At the TPSSh level, CdZn4Se5 (space group I-4m2) shows a calculated direct band gap of 1.851 eV. In experiments on Cd0.2Zn0.8Se (alloy, zincblende, F-43m), the band gap is 2.37 eV (film, 300 K, spectroscopic ellipsometry).